First-principles data

compound; space group; case; measured; functional; bulk modulus B [GPa]
PdAuCu2Sn4; P2/m; SL with (m, n) = (1, 1); -; PET-MAD-S 1.6 (machine-learned potential); 83
Mg2AuAgZnCd; P-6m2; SL with (m, n) = (1, 1); -; MACE-MPA-0 (machine-learned potential); 65
AlGaAs2; P3m1; 3 + 3 superlattice; -; MACE-MPA-0+D3(BJ) (machine-learned potential); 83
ordered Ta0.5Nb0.5W2; Cmme; SL with (m, n) = (2, 2); -; MACE-MPA-0 (machine-learned potential); 320
Fe2Co2NiPd; P3m1; SL with (m, n) = (1, 1); -; PET-OMat-S (machine-learned potential); 113
ZrWSn2Se8; C2/m; -; -; PET-OMat-S (machine-learned potential); 29
ZrPtGe; F-43m; -; -; PET-OMat-S (machine-learned potential); 141
LaCeBr6; P-6; -; -; MACE-MPA-0 (machine-learned potential); 24
ordered In0.5Ga0.5Sb; P-4m2; SL with (m, n) = (3, 3); -; PET-OMat-S (machine-learned potential); 39
gallium monoarsenide (GaAs); -; -; bulk modulus 74.8 GPa; LDA; 76
ZrWN2; P-3m1; SL with (m, n) = (1, 1); -; SevenNet-l3i5 (machine-learned potential); 326
MnFeCo2Ni2; P4mm; SL with (m, n) = (1, 1); -; MEAM (force field); 186